Calculated properties

r²SCAN predicts that Ni5Al6O14 (C2/m, no. 12) has a bulk modulus B0 of 202 GPa.
r²SCAN predicts that Sc8Co7Rh (Pm-3m, no. 221) has a bulk modulus B0 of 105 GPa.
r²SCAN gives HgS (Pnma) a bulk modulus B0 of 20 GPa. In the lab, HgS (phase not stated) shows a bulk modulus of 68.6 GPa.
r2SCAN+U gives Mg3WO5 (C2/m, no. 12) a bulk modulus B0 of 127 GPa.
r²SCAN gives CdHf3N4 (Pm-3m, no. 221) a bulk modulus B0 of 252 GPa.
r²SCAN gives Sc2CoBe3 (R-3m, no. 166) a bulk modulus B0 of 104 GPa.
r2SCAN+rVV10 predicts that Sn2AsTe (R-3m) has a bulk modulus B0 of 59 GPa.
r²SCAN gives Sn2SbTe2 (R3m, no. 160) a bulk modulus B0 of 29 GPa.
r²SCAN gives Y3InTe6 (R3, no. 146) a bulk modulus B0 of 46 GPa.
r2SCAN+rVV10 gives TlSbAsO6 (P312, no. 149) a bulk modulus B0 of 115 GPa.
r²SCAN gives VB2 (I4_1/amd, no. 141) a bulk modulus B0 of 300 GPa. Experimentally, VB2 (P6/mmm) has a bulk modulus of 262 GPa (high-pressure X-ray diffraction).
r2SCAN+rVV10 gives La3Mg2N4 (R-3m, no. 166) a bulk modulus B0 of 126 GPa.
r2SCAN+U predicts that NbV3O4(PO4)4 (P4) has a bulk modulus B0 of 50 GPa.
r²SCAN gives C11b WSi2 a bulk modulus B0 of 235 GPa. In experiments on it, the bulk modulus is 222 GPa.
r²SCAN gives Sr6Sn2NH (Fm-3m, no. 225) a bulk modulus B0 of 36 GPa.
r2SCAN+rVV10 gives ScOBr (Pnma) a bulk modulus B0 of 46 GPa.
LDA predicts that Sc2WOs3 (P6_3/mmc, no. 194) has a bulk modulus B0 of 251 GPa.
PBEsol gives La8BiP6S (Fm-3m, no. 225) a bulk modulus B0 of 76 GPa.
r2SCAN+rVV10 gives NaZn2(HPO4)(PO4) (P-1) a bulk modulus B0 of 49 GPa.
r²SCAN predicts that AgI (F-43m, no. 216) has a bulk modulus B0 of 29 GPa. Experiment gives AgI (F-43m) a bulk modulus of 24.3 GPa (zincblende).
r²SCAN gives MgSc2S4 thiospinel a bulk modulus B0 of 76 GPa.
r²SCAN gives Mg4SiS6 (Cc, no. 9) a bulk modulus B0 of 41 GPa.
r²SCAN gives Pb2Dy2O7 (Fd-3m, no. 227) a bulk modulus B0 of 162 GPa.
r2SCAN+rVV10 gives Po2Te3 (R-3m, no. 166) a bulk modulus B0 of 52 GPa.
r²SCAN predicts that MnV2N3 (Cmcm, no. 63) has a bulk modulus B0 of 281 GPa.
LDA gives Li2BaGaAlO2N2 (P2/m, no. 10) a bulk modulus B0 of 115 GPa.
PBEsol gives CsHf2Zr4As3Te6 (C2/m, no. 12) a bulk modulus B0 of 28 GPa.
r2SCAN+rVV10 gives Hg(IO3)2 (Pca21) a bulk modulus B0 of 47 GPa.
r2SCAN+rVV10 gives Rb6PdH2 (C2/m, no. 12) a bulk modulus B0 of 4 GPa.
PBEsol predicts that Sc4O5 (I4/m, no. 87) has a bulk modulus B0 of 171 GPa.
r²SCAN predicts that Sn4WO11 (P-1) has a bulk modulus B0 of 163 GPa.
r²SCAN gives BeCO3 (P4_122, no. 91) a bulk modulus B0 of 80 GPa.